Calculated properties

HfSi3C4 (P3m1)
functional: DFT-PBE
remark: doubtful: the cell is unstable against strain in DFT
elastic constant C11: 374.1 GPa
elastic constant C12: 89.78 GPa
elastic constant C13: 72.80 GPa
elastic constant C33: 446.0 GPa
elastic constant C44: -123.7 GPa

HfZrC2 (P4/mmm), -4.5% [100] uniaxial strain
functional: PET-OMAD-S (machine-learned potential)
lowest optical phonon at the zone centre (negative if imaginary): 170.2 cm⁻¹

K2AuAs (Cmcm), -2% (001) biaxial strain
functional: DFT-PBEsol
mean electron mass: 0.29 m_e

Cd2Ag3In3 (P-6m2)
functional: DFT-PBE
density of states within about 0.2 eV of the Fermi level: 0.313 states/eV per atom

TiTaSiGe (Pmmm)
functional: PET-OMat-S (machine-learned potential)
bulk modulus: 145 GPa

Li2TaAsO6 (R3)
functional: PET-OMat-S (machine-learned potential)
lowest optical phonon at the zone centre (negative if imaginary): 183.0 cm⁻¹

h-ScN
functional: DFT-PBE
bulk modulus: 158 GPa
experimental value: ScN (Fm-3m): bulk modulus 221 GPa (powder, synchrotron XRD in a diamond anvil cell to 53.9 GPa)

Hf4PtSi3 (Pm)
functional: MACE-MPA-0 (machine-learned potential)
bulk modulus: 154 GPa

InBP2 (P3m1)
functional: PET-OMat-S (machine-learned potential)
remark: without LO-TO splitting
top optical phonon: 677 cm-1

HfZrNbN3 (Imm2), +0.75% biaxial strain in the (100) plane
functional: MS2
density of states within about 0.2 eV of the Fermi level: 0.332 states/eV per atom

Li4AlGa3O8 (P1)
functional: DFT-r2SCAN
volume: 10.6 Å³/atom

GeSe, sheet
functional: rSCAN
remark: doubtful
electron affinity: 3.39 eV

Mo2SSe3 (P-3m1), P-3m1 order with 20% unlike pairs
functional: MS2
remark: doubtful: it includes the strain energy of another functional's geometry
energy relative to the P-6m2 order: -0.969 meV/atom

WCrO6 (P4/mmm), -2% (001) biaxial strain
functional: DFT-r2SCAN
strain normal to the (001) plane: 0.442 %

Zr2Ge2TeO (P4mm)
functional: MACE-MPA-0 (machine-learned potential)
volume: 18.7 Å³/atom

In7P5As2 (Imm2), Imm2-ordered, unlike-pair fraction 29%
functional: HSE06+D3(BJ)
calculated smallest direct gap: 1.050 eV